Computed values

At the HSE06 hybrid DFT level, the (11$\bar{2}$0) face of hexagonal intermetallic Mn$_{2}$Fe$_{5}$Co (No. 187) (4.9 Å film) (remark: doubtful: the cells may differ in a second way, such as a distortion that only some of them made, so their differences needn't come from the stated change) shows a work function of 3.68 eV.

At the r2SCAN+D3(BJ) level, hexagonal Fe$_{3}$GeTe$_{2}$ (No. 194) shows a lattice constant a of 4.034 Å, a lattice constant c of 16.54 Å, a density of 7.060 g/cm³, a mean distance to the nearest neighbour of 2.455 Å and a mean spacing of the layers of 8.269 Å. Experimentally, it has a = 3.991, c = 16.396 Å (hexagonal layered, diffraction) and a density of 7.3 g/cm³ (hexagonal, calculated from X-ray cell).

According to r2SCAN+rVV10, the (10$\bar{1}$1) face of rhombohedral intermetallic La$_{6}$Al$_{7}$ (No. 166) (14.9 Å film) has a density of states within about 0.2 eV of the Fermi level of 0.796 states/eV per atom.

According to r2SCAN meta-GGA, cubic intermetallic TaRuCoGa (No. 216) has a lattice constant a of 6.060 Å.